Computed values

* MoSe2 (C2/m): rVV10 volume 22 Å³/atom
* C15 ScIr₂ (Fd3̄m), in the UIr₂ lattice: CHGNet 0.3.0 (machine-learned potential) bulk modulus 190 GPa
* MgPb₃S₂SeTe (I4mm): DFT-PBEsol onset of strong absorption (10 per μm) 1.409 eV, reflectance at 589 nm 49.20 %, refractive index at 589 nm 4.797, extinction coefficient at 589 nm 2.041, refractive index at 193 nm 1.242, extinction coefficient at 193 nm 1.960
* Ir3Pd (Pmmn), on the lattice of Co3Pd: HSEsol density of states within about 0.2 eV of the Fermi level 0.992 states/eV per atom
* intermetallic V₇Cu (I4/mmm): MACE-MPA-0 (machine-learned potential) bulk modulus 158 GPa
* FrKScAgCl₆ (F4̄3m): SCAN calculated band gap 3.6 eV
* Ba₂Li₃Se₂Te₂ (I4/mmm): DFT (r2SCAN) density 4.643 g/cm³, mean distance to the nearest neighbour 2.839 Å, lattice constant a 5.085 Å, lattice constant c 19.60 Å, mean distance from the Li site to its 4 nearest neighbours 2.670 Å
* BaMgF₄ (barium magnesium fluoride) (Cmcm), uniaxial strain ∥ [010]: +3%: TM calculated band gap 6.7 eV; vs expt.: unstrained BaMgF4 (Cmc21): optical gap = 9.5 eV (absorption onset from transmission and excitation spectra)
* LiAgBa₂Te₂F₂ (P4̄m2), in the LiAgPb₂Te₂F₂ lattice: DD-r²SCANH calculated smallest direct gap 3.372 eV
* intermetallic Zr₃Co₂Cu (P4/mmm): DFT (r2SCAN) lattice constant a 3.200 Å, lattice constant c 9.540 Å, density 7.737 g/cm³, mean distance to the nearest neighbour 2.753 Å, shortest distance from Co to its first shell of neighbours 2.737 Å, longest distance from Co to its first shell of neighbours 3.230 Å
* IrRh3 (Pm-3m): DFT (LDA) density of states within about 0.2 eV of the Fermi level 1.194 states/eV per atom, mean Fermi velocity 5.060 10⁵ m/s
* ordered Si₀.₁₂₅Ge₀.₈₇₅ (P4̄m2), 4.5 GPa: DFT (r2SCAN) mean electron effective mass 0.26 m_e
* Mg2HgZnS4 (Cm), -3% biaxial strain in the (010) plane: PBEsol+D3(BJ) energy relative to the unstrained cell 10.33 meV/atom, mean in-plane stress, positive in tension -2.493 GPa
* NiGe (nickel germanide) (C2/m): SCAN density of states within about 0.2 eV of the Fermi level 0.371 states/eV per atom, mean Fermi velocity 5.986 10⁵ m/s
* ordered WSe₁.₅Te₀.₅ (R3m): r²SCAN+rVV10 hole mass (harmonic mean over directions) 0.971 m_e, shear modulus (Hill average) 34.55 GPa, Young's modulus (Hill average) 83.72 GPa, elastic constant C11 186.2 GPa, elastic constant C12 37.23 GPa
* α-AgGaO2 (R-3m): DFT (r2SCAN) calculated band gap 1.1 eV; vs expt.: band gap = 2.5 eV (3-layer polytype, powder, diffuse reflectance)